Computed values

At the PET-OMAD-S (machine-learned potential) level, Al₂Ru in I4/mmm shows an elastic stiffness c44 of 146.8 GPa, a Poisson's ratio (Voigt–Reuss–Hill average) of 0.231, a polycrystalline longitudinal sound velocity of 7.039 km s⁻¹, a polycrystalline shear wave velocity of 4.163 km s⁻¹ and an elastic Debye temperature θ_D of 574.4 K. Measurements on Al2Ru (orthorhombic TiSi2 type, Fddd) find a Debye temperature of 520 K (ceramic, from elastic constants, ultrasonic pulse echo).

According to r2SCAN, MnNi₂Pd in P4/mmm has a cell volume per atom of 12 Å³/atom.

According to HSE06, In2Ga2PAs3 in P3m1 (at 2 GPa) has a unit-cell edge length a of 4.076 angstrom, a c of 13.51 angstrom, a crystal density of 5.340 g/cc, a mean NN distance of 2.472 angstrom, a shortest As–neighbor distance in the first coordination shell of 2.437 angstrom and a maximum first-shell As–neighbour separation r_max of 2.616 angstrom.

According to PBEsol, Cl₃NaV in P6₃/mmc (remark: not the ground state; doubtful: it relaxed to a cell whose proportions differ from the given one's by over 8%) has a lowest ω_opt(Γ) (< 0 if imaginary) of -85.07 cm⁻¹.